Crystal & Symmetry & System & Theory & Work function [eV] & measured \\
\hline
2H-TaS$_2$ & P6$_3$/mmc, hexagonal & freestanding sheet, 3 layers & vdW-DF-cx & 6.02 & TaS2 (P63/mmc): work function = 5.6 eV \\